orthorhombic Co2Ge [#62], FM by r2SCAN meta-GGA (remark: doubtful) → formation energy 0.0 eV atom⁻¹
AuC2N3 [Cmcm] by LAK (remark: doubtful: it includes the strain energy of another functional's geometry) → formation energy 0.3 eV atom⁻¹
orthorhombic AlGa2N3 [#36], ε = -4.5% along [001], all other strain components zero by HSE06@PBE → calculated minimum direct band gap 4.236 eV [expt.: AlGa2N3 (alloy, P63mc): band gap 4.09 eV (film, photoluminescence peak)]
trigonal Li14P2N6O3 [#147] by DFT (PBEsol) → conduction-band effective mass 0.65 mₑ
Fe13Co2 [C2/m] by PET-OMat-S (machine-learned potential) → G_VRH 85.08 GPa, E_Hill 214.0 GPa, Poisson's ratio (Voigt–Reuss–Hill average) 0.258, polycrystalline longitudinal sound velocity 5.665 km/s, aggregate shear-wave velocity V_S 3.236 km/s, θ_D from the mean sound velocity 474.3 K
orthorhombic LaZn2GaAl [#44], (001) in-plane biaxial strain of +1% by r2SCAN meta-GGA → lattice parameter along the a axis 4.286 angstrom, unit-cell edge length b 4.303 angstrom, lattice parameter c 10.73 angstrom, density 6.148 g/cc, mean NN distance 2.670 angstrom, min. Al–1NN distance 2.559 angstrom
orthorhombic C2H6Cl5SeTa [#36] by r2SCAN+D3(BJ) → hole effective mass (harmonic mean over directions) 4.209 mₑ
triclinic C14H12N2S4 [#2], under 2 GPa pressure by r2SCAN+D4 → cell volume per atom 10 Å³ per atom
orthorhombic TaFe2B4 [#71] by PET-OMat-S (machine-learned potential) → G_VRH 180.0 GPa, E_Hill 439.3 GPa, Poisson's ratio (Voigt–Reuss–Hill average) 0.220, polycrystalline longitudinal sound velocity 7.353 km/s, aggregate shear-wave velocity V_S 4.404 km/s, θ_D from the mean sound velocity 708.5 K
tetragonal Rh2Co3 [#139] by r2SCAN meta-GGA → DOS near E_F (about ±0.2 eV) 0.947 states/eV per atom, spin polarization near E_F -57.69 %, maximum spin magnetic moment on a single atom 2.122 Bohr magnetons
tetragonal Ca3HfTiO7 [#107], under 8 GPa pressure by DFT (PBEsol) → calculated minimum direct band gap 2.126 eV
rhombohedral PbSi6C3Ge4 [#160] by r2SCAN meta-GGA → calculated band gap 0.0 eV
monoclinic FePd4Pt4 [#12] by EAM (force field) → G_VRH 68.21 GPa, E_Hill 188.2 GPa, Poisson's ratio (Voigt–Reuss–Hill average) 0.380, polycrystalline longitudinal sound velocity 4.655 km/s, aggregate shear-wave velocity V_S 2.050 km/s, θ_D from the mean sound velocity 283.6 K
monoclinic Pb2HgSnTeSe3 [#6] by PET-MAD-S 1.6 (machine-learned potential) → cell volume per atom 29 Å³ per atom
tetragonal LuTaN2O [#99], under 10 GPa pressure by MACE-MPA-0 (machine-learned potential) → single-crystal elastic constant C44 6.11 GPa, Poisson's ratio (Voigt–Reuss–Hill average) 0.399
InB3P4 [P-4m2] by MACE-MPA-0 (machine-learned potential) → K_0 108 GPa